Calculated properties

Formula & Symmetry & Method & Remark & Result & experiment \\
\hline
orthorhombic GeS & Pnma & HSE06+D3 & - & atomic volume 21.2 Å³/atom & volume = 20.54 Å³/atom (diffraction) \\
HoNi4As2 (211) surface & P4_2/mnm & RPBE & - & hydrogen adsorption energy calculated with the RPBE functional -0.54 eV; CH$_3$ adsorption energy (RPBE) 0.64 eV; RPBE-calculated ΔE$_{ads}$(H) − ΔE$_{ads}$(CH$_3$) -1.18 eV & - \\
(111)-oriented LaRe$_2$ surface & Fd-3m & PBE & - & surface energy σ 1.26 J/m^2 & - \\
−1% strained Si-terminated 3C-SiC(111) surface functionalized with ⅔ CN and ⅓ Sb & - & PBEsol & counted from the hydrogen-terminated face & additional surface stress -5.36 N/m & - \\